As measured, DyFe4P12 (Im-3) has a = 7.789 Å (powder XRD). According to DFT (PBE), DyFe4P12 in Im-3 has a unit cell dimension a of 7.777 Å. At the vdW-DF2 level, P1 Pb1 Se3 in P21/c shows an average volume per atom of 29.5 Å3/atom. According to PET-OMAD-S (machine-learned potential), Ge2 Nb1 Si2 Ti1 in C2 has a formation enthalpy of -0.56 eV/atom. According to PBE+D3(BJ), BiI in F-43m has a DOS near EF (about ±0.2 eV) of 1.212 states/eV per atom, an avg. Fermi velocity vF of 3.579 10⁵ m/s and a ΔE relative to C2/m (form 1) of 931.2 meV/atom. According to MACE-MPA-0 (machine-learned potential), Cd1 Ge1 Mn1 O4 in Imma has a softest optical mode frequency at q = 0 (negative if unstable) of 74.22 cm^-1. When ZrO2 (monoclinic, P21/c) is measured, the smallest direct gap is 5.3 eV (electron energy loss spectroscopy). According to GW (G₀W₀@PBE), cubic ZrO2 has a calculated min. direct gap of 5.179 eV. At the DFT (PBE) level, NbVC2 in R-3m shows an average volume per atom of 10.2 Å3/atom. Measurements on unstrained BaTiO3 (tetragonal, P4mm) find a smallest direct gap of 3.13 eV (single crystal, 298 K, from k^2 extrapolation, optical absorption edge). According to GW (G₀W₀@PBE), rhombohedral BaTiO3 in R3m (-1% axial strain in the [0001] direction) has a calculated min. direct gap of 4.614 eV.